DFT results

1. GeSi2 (I-4m2, No. 119), -0.5% biaxial strain in the (001) plane: DFT-LDA energy relative to the unstrained cell 0.550 meV/atom, mean in-plane stress, positive in tension -0.815 GPa
2. GeSb2Se2Te2 (Imm2, No. 44), at 0.5 GPa: DFT (PBEsol) lattice constant a 5.794 Å, lattice constant b 5.866 Å, lattice constant c 11.61 Å, density 6.138 g/cm³, mean distance to the nearest neighbour 2.719 Å, shortest distance from Sb to its first shell of neighbours 2.597 Å
3. CeO2 (P42/mnm): B3LYP calculated band gap 3.92 eV [expt.: CeO2 (Fm-3m): band gap 3.2 eV (approximate value)]
4. scandium indium nitride Sc4In3N7 (C2/m, No. 12): r2SCAN+D3(BJ) mean electron effective mass 0.54 electron masses
5. LaOF (lanthanum oxyfluoride) (R-3m, No. 166), on the lattice of YOF: PET-OMat-S (machine-learned potential) lowest optical phonon at the zone centre (negative if imaginary) 108.7 cm⁻¹
6. P-gold(I) bromide, +2.4% biaxial strain in the (001) plane: PBE+D3(BJ) strain normal to the (001) plane -3.119 %
7. Mg3Cd5Se2Te6 (R3m, No. 160): DFT-LDA formation energy -0.59 eV per atom
8. HfZrTiN3 (Imm2), +0.8% uniaxial strain along [100]: r2SCAN+rVV10 density of states within about 0.2 eV of the Fermi level 0.385 states/eV per atom
9. SnGeSi2O8 (Pmmm, No. 47), +2.4% uniaxial strain along [010]: DFT (PBEsol) hole mass (harmonic mean over directions) 1.433 m_e, energy relative to the unstrained cell 7.017 meV/atom, uniaxial stress, positive in tension 10.12 GPa
10. NbTi3Ge4Si4 (C2, No. 5): DFT (PBE) (remark: doubtful: it includes the strain energy of another functional's geometry) formation energy -0.47 eV per atom
11. strontium aluminum lead oxide SrAl2PbO6 (P4/mmm, No. 123), at 8 GPa: DFT (PBEsol) density of states within about 0.2 eV of the Fermi level 0.488 states/eV per atom
12. intermetallic CuZr2 (C2/m, No. 12), -1.2% biaxial strain in the (010) plane: PET-OMAD-S (machine-learned potential) energy relative to the unstrained cell 2.232 meV/atom, mean in-plane stress, positive in tension -1.659 GPa
13. fluorite-type tin dioxide: r2SCAN+rVV10 volume 10.7 Å³ per atom [expt.: SnO2 (P42/mnm): volume 11.92 Å³/atom (diffraction)]
14. intermetallic AuInSn2 (P-3m1, No. 164): PET-OMAD-S (machine-learned potential) volume 25.6 Å³ per atom
15. PFeNi2O6 (R3, No. 146): MACE-MPA-0 (machine-learned potential) lowest optical phonon at the zone centre (negative if imaginary) 168.8 cm⁻¹
16. Na4VTeO6 (P-1, No. 2): PBE+U net magnetic moment 0.00 μB per atom